| formula | space group | case | expt. | method | remark | result |
|---|---|---|---|---|---|---|
| GaGe2SbSe5 | P3m1 | - | - | HSEsol | - | theoretical energy band gap 0.25 eV |
| molybdenum diphosphide | C2/m | +1.5% (001) biaxial strain | - | PBE | - | largest P–ligand distance in the first coordination shell 2.778 Å; relative change in the (001) interplanar spacing -0.936 % |
| Ba2Fe2OS2F2 | I4/mmm | -3.6% uniaxial strain along [001] | - | PBE | doubtful: the average over energy may be far from the value at the Fermi level itself, and can even change the other way | DOS near EF (about ±0.2 eV) 0.317 states/eV per atom; spin polarization near the Fermi level -46.29 % |
| Sn3Si5 | P3m1 | - | - | PET-MAD-S 1.6 (machine-learned potential) | - | lowest ω_opt(Γ) (< 0 if imaginary) 45.51 cm^-1 |
| Sn3SiO8 | Cmmm | uniaxial ε_[001] = +3%, ε⊥ = 0 | - | GLLB-SC | - | theoretical Eg (direct) 2.485 eV |
| Si4GeSn3 | R3m | -0.8% (0001) biaxial strain | - | GFN1-xTB (tight binding) | - | V/N 25.7 A^3/atom |
| PtCdInZn | P4mm | - | - | PBE | - | DOS near EF (about ±0.2 eV) 0.247 states/eV per atom; average Fermi velocity 10.25 10⁵ m/s |
| zinc-blende InP | F-43m | +1% biaxial strain in the (001) plane | - | GFN1-xTB (tight binding) | - | strain energy per atom 1.270 meV per atom; mean in-plane stress (negative in compression) 0.763 GPa |
| AuCu3-type ThSn3 | Pm-3m | -1% biaxial strain in the (001) plane | - | r2SCAN | doubtful | average Fermi velocity 5.996 10⁵ m/s |
| Zn2SSe | F-43m | - | - | PBEsol | - | V/N 20.8 A^3/atom |
| Ca5Cr2Sb6 | Pbam | - | - | PBE | - | unit cell dimension a 12.00 Å; unit-cell parameter b 13.96 Å; length of lattice vector c 4.551 Å |
| Al2SeS | P-6m2 | +2.4% (0001) biaxial strain | - | HSE06@PBE | - | theoretical energy band gap 1.79 eV |
| SnPt2Se6 | - | atomically thin sheet, lattice parameters set to SnPt2S6 values | - | HSE06 | - | IP 5.67 eV |
| GaBNSb | Pmm2 | - | - | r2SCAN | doubtful: it includes the strain energy of another functional's geometry | E_f 0.20 eV per atom |
| Mn6RuPtN2 | P4/mmm | - | - | PBEsol | doubtful | DOS near EF (about ±0.2 eV) 0.905 states/eV per atom; spin polarization near the Fermi level 28.27 %; maximum local spin moment 3.090 Bohr magnetons |
| orthorhombic SiS2 | Ibam | - | - | GW (G0W0 from PBE) | - | theoretical energy band gap 4.37 eV |
| Pb3SnTi2O9 | Cm | - | - | PBE+rVV10L | - | electron band mass 1.24 m_0 |
| SrCaDySbO6 | F-43m | - | - | MACE-MPA-0 (machine-learned potential) | - | E_f -2.74 eV per atom |
| Bi3SbTe6 | Pm | +4.5% (001) biaxial strain | - | PBE+D3(BJ) | - | largest Sb–ligand distance in the first coordination shell 3.266 Å; relative change in the (001) interplanar spacing -5.101 % |
| LaYGeI2 | R3m | +2% biaxial strain in the (0001) plane | - | PBE+D3(BJ) | - | V/N 34.9 A^3/atom |
| L10 CoPt | P4/mmm | - | volume 13.34 Å³/atom (diffraction) | CHGNet 0.3.0 (machine-learned potential) | - | V/N 13.4 A^3/atom |
| scandium sesquisulfide | C2/m | +0.5% axial strain in the [010] direction | unstrained Sc2S3 (Fddd): band gap 2.8 eV | PBE | - | theoretical Eg (direct) 1.536 eV |
| InAlAs2 | Pmn21 | - | - | RPBE+D3 | - | theoretical Eg (direct) 0.609 eV |
| Na2LiOs2O6 | R-3 | - | - | r2SCAN | - | DOS near EF (about ±0.4 eV) 0.414 states/eV per atom; spin polarization near the Fermi level 15.81 %; maximum local spin moment 0.382 Bohr magnetons |
| MoCoSi | F-43m | - | - | PBE | - | second-order elastic constant C12 153.7 GPa; second-order elastic constant C44 85.02 GPa; maximum local spin moment 0.444 Bohr magnetons; Poisson's ratio (Voigt–Reuss–Hill average) 0.324; longitudinal sound velocity vl (polycrystalline) 6.648 km/s; aggregate shear-wave velocity VS 3.393 km/s |
| TiGe | P63/mmc | - | - | LDA | - | lowest ω_opt(Γ) (< 0 if imaginary) 108.3 cm^-1 |
| Be3La2P4 | P-6m2 | - | - | r2SCAN+D3(BJ) | - | E_f -0.78 eV per atom |
| Ag3In3AuSb | Pmm2 | - | - | PBE | doubtful: it includes the strain energy of another functional's geometry | E_f 0.03 eV per atom |
| Mg2SnSiN4 | I-4 | - | - | vdW-DF-cx | - | electron band mass 0.26 m_0 |
| SnO | - | sheet, +6% biaxial strain in its plane | - | PBEsol | - | theoretical energy band gap 2.11 eV |
| cadmium metastannate | C2/m | -3.6% (001) biaxial strain | - | PBEsol | doubtful | hole effective mass mh* harmonically averaged over directions 1.800 m_0 |
| Se3Cl2 | P21/c | - | - | r2SCAN+D3(BJ) | - | average distance from the Se site to the atoms in its nearest-neighbour shell 2.711 Å |